Hf₃TaC₄ (P4/mmm, No. 123) | r2SCAN | ΔHf -1.06 eV per atom
AuMg₄ (I4/mmm, No. 139) | PBEsol | lowest zone-center optical phonon frequency (negative if imaginary) 85.92 cm^-1
MgPd₅As (P4/mmm, No. 123) | AM05 | V/N 15.5 A^3/atom
AgMgAsS₄ (I4̄, No. 82) | AM05 (remark: doubtful) | conduction-band effective mass 0.29 m_e
MgPb2Se3 (P-3m1), -2.4% biaxial strain in the (0001) plane | PBEsol | lattice strain Δd/d0 of the (0001) planes 2.363 %
LiNbO3-type ZnGeO₃ (R3c, No. 161) | r2SCAN | lattice constant a 5.026 Å | length of lattice vector c 13.07 Å | density 6.482 g/cm³ | mean distance to the closest neighbouring atom 1.897 Å
W₂MoS₆ (Cm, No. 8), ε_biax = -1.2% in the (001) plane | PET-OMat-S+D3(BJ) (machine-learned potential) (remark: without LO-TO splitting) | top zone-centre optical mode 441 cm^-1
Ba2SrO3 (Immm) | HSE06+BSE | refractive index n at 589 nm with electron-hole interaction 2.029
SrSi (R3̄m, No. 166) | BEEF-vdW | density of electronic states g(E) within roughly 0.2 eV on either side of the Fermi level 0.635 states/eV per atom | ⟨vF⟩ 4.655 10⁵ m/s
ZrSn₂S₃Se₃ (P3m1, No. 156), under uniaxial strain of +1.5% in the [112̄0] direction | PET-MAD-S 1.6+D3(BJ) (machine-learned potential) | V/N 24.6 A^3/atom
Cd₅SeTe₄ (I4̄, No. 82) | PET-OMAD-S (machine-learned potential) | polycrystalline shear modulus in the Voigt-Reuss-Hill approximation 13.42 GPa | Young's modulus E in the Hill approximation 36.39 GPa | C11 56.70 GPa | C12 32.55 GPa | C13 36.78 GPa | C33 52.59 GPa
GaBr₂I (C2/m, No. 12), at 4 gigapascals | rVV10 (remark: without LO-TO splitting) | top zone-centre optical mode 296 cm^-1
ScPo (P63/mmc) | HSE06 | V/N 27.8 A^3/atom [measured: volume 26.50 Å³/atom (diffraction)]
ZrTiBr₈ (P2, No. 3) | r²SCAN+D3(BJ) (remark: doubtful) | conduction-band effective mass 4.20 m_e
otavite (CdCO₃) | PET-OMAD-S (machine-learned potential) | polycrystalline shear modulus in the Voigt-Reuss-Hill approximation 35.86 GPa | Young's modulus E in the Hill approximation 96.13 GPa | C11 187.2 GPa | C12 97.38 GPa | C13 75.77 GPa | C33 98.86 GPa
CuInSiS₄ (I4̄, No. 82) | r²SCAN+D4 | lowest zone-center optical phonon frequency (negative if imaginary) 85.39 cm^-1 | orientationally averaged electronic relative permittivity εr,∞ 6.239 | polarization-averaged long-wavelength refractive index 2.498